Simulation summary

Within r²SCAN, Sc4NiPd3 in Im-3m is found to have a volume of 17.4 Å³/atom.
Within r²SCAN+rVV10, In₃N₇Sn₂Zn₂ in No. 143 is found to have a density of 6.72 g/cm³, an energy above competing phases of 60 meV/atom and a cohesive energy of 3.79 eV/atom.
Ge₇O₁₆Pb in No. 3 was studied in HSE, where its calculated band gap equals 4.24 eV.
AgHf₂S₆Sc in No. 162 was studied in r²SCAN+rVV10, where its calculated least direct gap equals 1.63 eV.
Within r²SCAN+U, KNi2Al2SbSi2O12 in C2 is found to have a density of 3.86 g/cm³ and an energy above competing phases of 7 meV/atom.
CoRh₂Sb in No. 139 was studied in r²SCAN, where its largest atomic moment equals 1.98 μB, its magnetisation equals 0.44 T, its size of the spin polarisation at Fermi level equals 5 % and its lead of parallel spins over the best other order equals 110 meV per magnetic atom. In experiments on it, the ordered moment is 2.24 μB (tetragonal D022 Heusler, single crystal, for Co, 10 K, single-crystal neutron diffraction) and the saturation moment per atom is 0.65 μB (tetragonal D0_22 Heusler, single crystal, 2 K, magnetometry).
Ru₃TeV₂ in No. 139 was studied in r²SCAN, where its volume equals 17.9 Å³/atom.
Rb2ZnI4 in P21/m was studied in r²SCAN, where its formation energy equals -1.32 eV/atom.
SrIr4In2Ge4 in I-42m was studied in HSE, where its calculated band gap equals 0.52 eV. Measurements on SrIr4In2Ge4 (I-42m) find a band gap of 0.25 eV (optical).
CMoOs in No. 58 (face: (1 0 0)) was studied in a learned potential, on slabs that it relaxed and DFT didn't, where its mean surface energy of the equilibrium shape, from slabs that a learned potential relaxed and DFT didn't equals 3.95 J/m², its share of the equilibrium shape on its main form of face, from slabs that a learned potential relaxed and DFT didn't equals 21 %, its flatness of the equilibrium shape, from slabs that a learned potential relaxed and DFT didn't equals 1.01, its elongation of the equilibrium shape, from slabs that a learned potential relaxed and DFT didn't equals 1.04, its sphericity of the equilibrium shape, from slabs that a learned potential relaxed and DFT didn't equals 0.97 and its share of the equilibrium shape on {100}, from slabs that a learned potential relaxed and DFT didn't equals 10 %.
Au₅C₅Ti₄V₂ in No. 194 was studied in r²SCAN, where its shear modulus equals 77 GPa and its Young's modulus equals 205 GPa.
Within RPBE, the (113̄) surface of Ga₃S₁₁TeY₁₅ in No. 1 is found to have an adsorption energy of whole NH3 in RPBE of -0.74 eV.
N₁₂Na₂Ti₉ in No. 12 was studied in r²SCAN, where its magnetic moment equals 0.00 μB/atom.
1T-NbS₂ in No. 164 was studied in r²SCAN+D4, where its bulk modulus equals 43 GPa. In experiments on NbS2 (phase not stated), the bulk modulus is 57 GPa.
O₉Si₄Sr in No. 12 was studied in r²SCAN, where its magnetic moment equals 0.00 μB/atom.
Within r²SCAN, the (101̄1) surface of alpha-C₂SiTi₃ is found to have a surface energy of 2.32 J/m2.
Within r²SCAN, AlCs₂Ge₂Mg in No. 115 is found to have a formation energy of -0.21 eV/atom.
The (100) surface of Nb₃S₄ in No. 58 was studied in r²SCAN+rVV10, where its surface energy equals 1.46 J/m2.
The (001) surface of Ba₂PdSn in No. 59 (a different cut) was studied in r²SCAN, where its work function equals 1.67 eV.
Within r²SCAN+U+rVV10, BaCo₂Ni₇O₁₈ in No. 12 is found to have a mean surface energy of the equilibrium shape of 0.72 J/m², a share of the equilibrium shape on its main form of face of 43 %, a flatness of the equilibrium shape of 3.53, an elongation of the equilibrium shape of 1.06 and a formation energy of a 5 nm particle of -0.874 eV per atom.
LuAsO4 in I41/a was studied in HSE, where its calculated least direct gap equals 5.87 eV.
Al₄InRh₆Sn in No. 71 was studied in r²SCAN, where its shear modulus equals 93 GPa and its Young's modulus equals 240 GPa.
Pd₃Te₂ in No. 63 was studied in r²SCAN, where its volume equals 19.8 Å³/atom.
Cu₂O₁₁Te₂W₄ in No. 71 was studied in r²SCAN, where its shear modulus equals 41 GPa and its Young's modulus equals 100 GPa.
Within HSE, Ga₃S₃Si₄ in No. 156 is found to have a calculated least direct gap of 1.26 eV and a calculated band gap with spin-orbit coupling of 1.23 eV.
Within r²SCAN, Co₄Ge₄Zr₃ in No. 71 is found to have a magnetic moment of 0.00 μB/atom.
Cd₆F₂₄H₁₆InN₄NaRb₄ in No. 2 was studied in r²SCAN+rVV10, where its shear modulus equals 23 GPa and its Young's modulus equals 61 GPa.
Within r²SCAN+rVV10, In3Al7Sb10 in C222 is found to have a formation energy of -0.22 eV/atom.
AlTe in No. 10 was studied in HSE, where its calculated band gap equals 1.72 eV.
Within HSE, LaNbO₄ in No. 88 is found to have a formation energy of -3.27 eV/atom.
Within r²SCAN, Be₅N₄Ti in No. 160 is found to have a magnetic moment of 0.00 μB/atom.
Sr5GdYAl(BNO2)(BO3)5 in P1 was studied in r²SCAN, where its density equals 4.60 g/cm³, its energy above competing phases equals 52 meV/atom and its cohesive energy equals 6.51 eV/atom.